We ran r2SCAN+rVV10 on PbPdBr6 (C2/c) and found that its hole effective mass mh* at 10° from the (100) normal is 2.5 m_0, its b-axis hole mass mh,b is 2.9 m_0 and its effective hole mass along a direction tilted 10° from the c axis is 6.0 m_0.
When CoGe (cobalt monogermanide) (Pnma) is calculated with r2SCAN, the b-axis hole mass mh,b is 0.36 m_0, the hole effective mass along the c axis is 0.41 m_0 and the a-axis hole effective mass is 1.6 m_0.
When Rb2Cu2PaSe4 (C2/m) is calculated with r2SCAN+rVV10, the b-axis hole mass mh,b is 34 m_0.
We ran r2SCAN+rVV10 on BaYAuSe2S (Cmcm) and found that its a-axis hole effective mass is 0.28 m_0, its b-axis hole mass mh,b is 1.0 m_0 and its hole effective mass along the c axis is 1.2 m_0.
We ran r2SCAN+U on PbMgMn2F8 (Cmmm) and found that its a-axis hole effective mass is 2.5 m_0, its b-axis hole mass mh,b is 25 m_0 and its hole effective mass along the c axis is 37 m_0.
When Gd3NbO4S3 (Pna21) is calculated with r2SCAN, the a-axis hole effective mass is 0.46 m_0, the b-axis hole mass mh,b is 5.3 m_0 and the hole effective mass along the c axis is 7.0 m_0.
We ran r2SCAN+rVV10 on CsLi2ICl2 (P21/m) and found that its [10−1] hole mass is 1.9 m_0, its effective mass of holes in a direction inclined at 6° to [101] is 4.4 m_0 and its b-axis hole mass mh,b is 8.0 m_0.
When ZnMnF6 (R-3) is calculated with r2SCAN+U, the effective hole mass parallel to the ab plane is 10 m_0 and the hole effective mass along the c axis is 13 m_0.
We ran r2SCAN on Cs2ScPu3O12 (R-3m) and found that its effective hole mass parallel to the ab plane is 9.9 m_0 and its hole effective mass along the c axis is 29 m_0.
When AgMgF4 (P21/c) is calculated with r2SCAN, the hole effective mass at 8° from the c* axis is 13 m_0 and the mh* (8° from a) is 41 m_0.
When CaZn2Sb2 (P-3m1) is calculated with r2SCAN+rVV10, the effective hole mass parallel to the ab plane is 0.22 m_0 and the hole effective mass along the c axis is 0.43 m_0. Experimentally, it has a hole mass of 0.58 m_e (powder, 300 K, density-of-states mass from Seebeck and Hall data).
We ran r2SCAN+rVV10 on BaAg2GeSe2S2 (C2) and found that its effective hole mass along a direction tilted 2° from the c axis is 0.35 m_0, its b-axis hole mass mh,b is 0.38 m_0 and its hole effective mass mh* at 2° from the (100) normal is 0.68 m_0.
When Ag2Hf(PO4)2 (P-3) is calculated with r2SCAN, the effective hole mass parallel to the ab plane is 8.9 m_0 and the hole effective mass along the c axis is 2.5 m_0.
We ran r2SCAN+U on La2MnCrO6 (P-1) and found that its [110] hole mass is 0.69 m_0, its effective mass of holes in a direction inclined at 11° to [1−10] is 4.6 m_0 and its effective hole mass along a direction tilted 11° from the c axis is 6.1 m_0.
We ran r2SCAN+U on kagome-staircase nickel orthovanadate and found that its a-axis hole effective mass is 2.5 m_0, its hole effective mass along the c axis is 4.2 m_0 and its b-axis hole mass mh,b is 13 m_0.
We ran r2SCAN+rVV10 on C7H12Li2O11S (P-1) and found that its effective mass of holes in a direction inclined at 3° to [110] is 11 m_0.